DFT results

CdGa2SiN4 (I-42m), at 10 GPa
functional: PET-MAD-S 1.6 (machine-learned potential)
mean atomic volume: 11 Å³ per atom

zinc telluride (ZnTe)
functional: PET-OMAD-S (machine-learned potential)
mean atomic volume: 28 Å³ per atom
experiment: volume 28.22 Å³/atom (diffraction)

Co3Ni intermetallic (Pm-3m), at 4.5 GPa
functional: MEAM (force field)
mean atomic volume: 11 Å³ per atom

CoNiAgIr intermetallic (Pmm2), +0.5% strain applied along the [010] axis
functional: SevenNet-l3i5 (machine-learned potential)
mean atomic volume: 14 Å³ per atom

Cs2RbKS2 (P-4m2)
functional: r2SCAN
mean atomic volume: 41 Å³ per atom

L10 CoPd
functional: r2SCAN
mean atomic volume: 13 Å³ per atom

CdHgS2 (P3m1)
functional: PBEsol
mean atomic volume: 25 Å³ per atom

La4Ga2Al intermetallic (R-3m)
functional: BEEF-vdW
mean atomic volume: 30 Å³ per atom

mercury indium bismuth selenide HgInBiSe (R3m)
functional: PET-OMAD-S (machine-learned potential)
mean atomic volume: 33 Å³ per atom

CuF3 (R-3c), -2.4% biaxial strain in the (10-10) plane
functional: HSE06
mean atomic volume: 12 Å³ per atom

Sc2CS (R-3m)
functional: LDA
mean atomic volume: 14 Å³ per atom

SnGeSi4 (P3m1), -0.8% uniaxial strain along [0001]
functional: PET-MAD-S 1.6 (machine-learned potential)
mean atomic volume: 23 Å³ per atom

Ga2SeS2 (Cm)
functional: LDA
mean atomic volume: 23 Å³ per atom

scandium gallium aluminum nitride ScGa2AlN4 (Cmmm), ε_biax = +1% in the (010) plane
functional: TPSS
mean atomic volume: 10 Å³ per atom

ordered Si0.5Ge0.5 (R-3m), ε_biax = -1.5% in the (0001) plane
functional: MACE-MPA-0 (machine-learned potential)
mean atomic volume: 21 Å³ per atom

cadmium hafnium antimonide CdHfSb (P4/nmm)
functional: PET-OMat-S (machine-learned potential)
mean atomic volume: 24 Å³ per atom

V2MoMn intermetallic (F-43m)
functional: mBEEF
mean atomic volume: 13 Å³ per atom

Ni3Pd (Fmmm)
functional: EAM (force field)
mean atomic volume: 12 Å³ per atom

NbWMoC3 (Cm)
functional: r2SCAN
mean atomic volume: 11 Å³ per atom

indium telluride In3Te4 (R-3m), ε_biax = -1% in the (0001) plane
functional: HSE06+D3(BJ)
mean atomic volume: 29 Å³ per atom

Hf4ZrS6Se4 (P3m1)
functional: r2SCAN+D3(BJ)
mean atomic volume: 24 Å³ per atom

titanium zirconium lead selenide TiZrPbSe6 (R3)
functional: r2SCAN+rVV10
mean atomic volume: 25 Å³ per atom

Zn5S3SeTe (R3m)
functional: PBEsol
mean atomic volume: 21 Å³ per atom

strontium calcium lead telluride Sr2CaPbTe4 (P2/m)
functional: r2SCAN
mean atomic volume: 36 Å³ per atom